## LaNbO$_4$ in P2/c, #13
HSE06 results
volume: 13.7 Å³ per atom
experiment: LaNbO4 (C2/c): volume = 13.85 Å³/atom (diffraction)

## Mg$_4$Pt$_2$PdAu in R-3m, #166
r2SCAN+SOC results
DOS near E$_F$ (about ±0.2 eV): 0.358 states/eV per atom

## Ni in R-3m, #166, (10-11)-oriented surface, 10.5 Å thin film
PBEsol+DMFT results
calculated energy gap: 0.00 eV
experiment: bulk Ni (Fm-3m): band gap = 0 eV (a metal, no gap)

## Ca2Pd6Sb in C2/m, (100) surface, 19.0 Å film
rev-vdW-DF2 results
calculated energy gap: 0.00 eV

## In4AlP2Sb3 in Cm, (010) surface, 6.5 Å film
HISS results
calculated minimum direct energy gap: 1.206 eV

## VSe$_2$ in R3m, #160, two-dimensional (2D) nanosheet, 3-layer-thick film
LDA results
DOS near E$_F$ (about ±0.2 eV): 0.572 states/eV per atom
spin polarization near E$_F$: -19.01 %
max. atomic spin moment m$_s$: 0.751 μ_B

## CaNiSi2, (11-20) film, about 8 Å thick (on the ordered crystal's own axes), with Sr for the outermost Ca
HSE03+SOC results
DOS near E$_F$ (about ±0.2 eV): 0.322 states/eV per atom

## VGe$_2$O$_6$ in C2/c, #15, (001)-oriented surface, 7.8 Å thin film
HSE06 results
remark: doubtful: it includes the strain energy of another functional's geometry
γ$_{surf}$: 1.37 J/m²

## Cs$_2$SrZn$_2$S$_4$ in C2/m, #12, (010)-oriented surface, 6.1 Å thin film
r2SCAN+D3(BJ)-ATM results
electron affinity χ: 2.24 eV

## AgCu$_3$ in P4/mmm, #123, Zn on the Ag site, 25% Zn doping
HSE06 results
DOS near E$_F$ (about ±0.4 eV): 0.213 states/eV per atom

## Ga3Al3P4As2 in Cm, neutral P-on-Al antisite (next to 1 As and 3 P), 36-atom cell
r2SCAN results
mean radial displacement of the defect's first coordination shell (positive outward): 0.053 Å
maximum host-atom displacement Δr$_{max}$: 0.101 Å

## Ag$_2$GeS$_2$Te in Imm2, #44, (100)-oriented surface, 4.1 Å thin film
HSE06 results
calculated energy gap: 2.39 eV

## Heusler HfNi$_2$Al in Fm-3m, #225, Ga on the Hf site, site fraction 1/8
HSE06 results
substitution energy: 0.79 eV

## BaIn$_3$Bi$_2$ in C2/m, #12
HSE06 results
DOS near E$_F$ (about ±0.4 eV): 0.341 states/eV per atom

## Ag3Zn3In in P63/m, (0001) surface, 9.3 Å film
PBEsol results
γ$_{surf}$: 0.84 J/m²

## AgInS2 in Pmn21, (100) surface, 10.3 Å film
PBEsol+D3(BJ) results
electron affinity χ: 4.76 eV